2H-BaNiO3 (P63/mmc), Mo substituting for Ni, 25% Mo
functional: r2SCAN+rVV10
net spin moment of the cell: 2 μB
largest spin moment on one atom: 1.522 μB

CsRbPdSe<sub>2</sub> (Imm2, #44), (100)-oriented surface, 11.5 Å film
functional: HISS
remark: doubtful: it includes the strain energy of another functional's geometry
surface energy: 0.6 J/m2

Ru4SbAs3S4 (P1)
functional: HSE06
formation energy: -0.6 eV/atom

UIr<sub>2</sub>Si<sub>2</sub> (P4/nmm, #129), (100)-oriented surface, 4.1 Å film
functional: TASK
remark: not the ground state
magnetic moment: 0.5 μB/atom

Ga<sub>4</sub>P<sub>3</sub>Sb (I-42m, #121), (100)-oriented surface, 11.2 Å film
functional: PBEsol
ionization potential: 4.7 eV

Y<sub>4</sub>Ag<sub>2</sub>InGa (R-3m, #166), (11-20)-oriented surface, 7.7 Å film
functional: PBEsol
surface energy: 1.1 J/m2

NbMnRh6 (P4/mmm), neutral Rh antisite on the Mn site, 32-atom cell, μi = μi(pure element)
functional: r2SCAN
formation energy: 1.1 eV

GaBNP (C2/m), sheet, 5 layers
functional: LDA
computed band gap: 1.3 eV

Pd<sub>2</sub>Co<sub>8</sub>Ni (C2/m, #12)
functional: PET-OMat-S (machine-learned potential)
volume: 12 Å³/atom

Mg<sub>3</sub>Zn<sub>3</sub>S<sub>5</sub>Se (P1, #1)
functional: r2SCAN+D3(BJ)
remark: doubtful: it includes the strain energy of another functional's geometry
energy of mixing from Zn6S5Se and Mg6S5Se in the R3 structure: 9.701 meV/atom

Ta<sub>2</sub>Pt<sub>4</sub>Ni<sub>3</sub>, (001)-oriented slab, about 8 Å thick (on the ordered crystal's own axes)
functional: v2-sregTM
work function: 4.9 eV

Y<sub>8</sub>CN<sub>3</sub> (R-3m, #166), La<sub>Y</sub> (next to 3 N), 1 in 32
functional: r2SCAN+SOC
substitution energy: 0.5 eV

SrRhZn (P4/nmm, #129), (100)-oriented surface, 11.2 Å film
functional: HSE03
remark: doubtful: it includes the strain energy of another functional's geometry
surface energy: 0.9 J/m2

MoIr<sub>2</sub>Co (Amm2, #38), Fe<sub>Ir</sub> (site 2 of 3), 1 in 16
functional: HSE03
density of states within about 0.4 eV of the Fermi level: 0.477 states/eV per atom
spin polarisation near the Fermi level: 10.19 %
net spin moment of the cell: 14.81 μB
largest spin moment on one atom: 2.867 μB

Hf<sub>4</sub>Ti<sub>2</sub>SiGe<sub>3</sub> (Amm2, #38)
functional: r2SCAN
transverse speed of sound in a polycrystal: 3.177 km/s
elastic Debye temperature: 401.7 K

VSn2, (0001) film, about 7 Å thick, with Pb for the outermost Sn
functional: PBEsol
mean distance to the nearest neighbour: 2.854 Å
height between the outermost atoms: 5.612 Å
distance from a replaced site to the nearest atom of the rest of the film: 3.039 Å

Pd6InBi2, (10-10) film, about 13 Å thick (on the ordered crystal's own axes)
functional: SCAN+rVV10
work function: 4.5 eV

Bi<sub>2</sub>STeI<sub>2</sub> (Pm, #6)
functional: HSE06+D3
lattice constant a: 6.978 Å
lattice constant b: 4.259 Å
lattice constant c: 7.576 Å
density: 6.132 g/cm³
mean distance to the nearest neighbour: 2.921 Å
β of the conventional cell: 90.89 °

GdInO<sub>3</sub> (gadolinium indate) (P6<sub>3</sub>cm, #185)
functional: MS0
largest spin moment on one atom: 6.823 μB

CuAu<sub>3</sub>Li<sub>16</sub> (I4/m, #87)
functional: MACE-MPA-0 (machine-learned potential)
elastic constant C44: 20.87 GPa
highest zone-centre vibration of the computed cell: 372.6 cm⁻¹
energy of mixing from AuLi4 and CuLi4 in the I4/m structure: 0.117 meV/atom
Poisson's ratio (Hill average): 0.321
longitudinal speed of sound in a polycrystal: 3.233 km/s
transverse speed of sound in a polycrystal: 1.660 km/s

Mg<sub>2</sub>Pd<sub>8</sub>Zn (Cmmm, #65)
functional: HSE06
density of states within about 0.4 eV of the Fermi level: 0.531 states/eV per atom

KVS2O8 (C2/m)
functional: HSE06
remark: doubtful
computed widest gap near the Fermi level: 2.823 eV

Zr<sub>6</sub>N<sub>2</sub>O (Pnnm, #58), neutral B<sub>i</sub>, 36-atom cell, from the pure elements
functional: SevenNet-0 (machine-learned potential)
formation energy: -0.6 eV

HfW<sub>2</sub>MoSi<sub>7</sub>As (Cmmm, #65), far pair
functional: r2SCAN
shortest distance between the two As atoms: 4.198 Å

Hf<sub>2</sub>Ta<sub>2</sub>AlC<sub>3</sub> (P6<sub>3</sub>/mmc, #194), Ga<sub>Al</sub>, 12.5% Ga
functional: PBEsol
density of states within about 0.4 eV of the Fermi level: 0.257 states/eV per atom

RuCrO4 (100) (Cmmm), 12.6 Å thick layer
functional: r2SCAN+rVV10
remark: doubtful
magnetic moment: 0.3 μB/atom

VP2O7 (P1), neutral O vacancy (site 1 of 4), 40-atom cell
functional: HSE06
mean outward shift of the defect site's first shell of neighbours: 0.846 Å
largest shift of a host atom: 0.846 Å

BaSr<sub>4</sub>Ca<sub>8</sub> (C2/m, #12), (100)-oriented surface, 6.3 Å film
functional: MACE-MPA-0 (machine-learned potential)
surface energy: 0.4 J/m2

Ba<sub>2</sub>CaSnTe<sub>4</sub> (P2/m, #10), neutral V<sub>Ca</sub>, 32-atom cell
functional: r2SCAN
mean outward shift of the defect site's first shell of neighbours: 0.104 Å
largest shift of a host atom: 0.173 Å

Ba<sub>3</sub>In<sub>4</sub>Ge<sub>2</sub> (C2/m, #12), (010)-oriented surface, 9.5 Å film
functional: HSE06
computed band gap: 0.0 eV

MgAl<sub>2</sub>GeN<sub>4</sub> (I-42m, #121), (100)-oriented surface, 11.3 Å film
functional: PET-OMat-S (machine-learned potential)
surface energy: 3.3 J/m2

epsilon-indium sulfide
functional: HSE06
lattice constant a: 6.587 Å
lattice constant c: 17.67 Å
density: 4.890 g/cm³
mean distance to the nearest neighbour: 2.561 Å
shortest distance between two atoms: 2.561 Å
experimental value: a = 6.561, c = 17.57 Å (diffraction); In2S3 (I41/amd): density = 4.63 g/cm³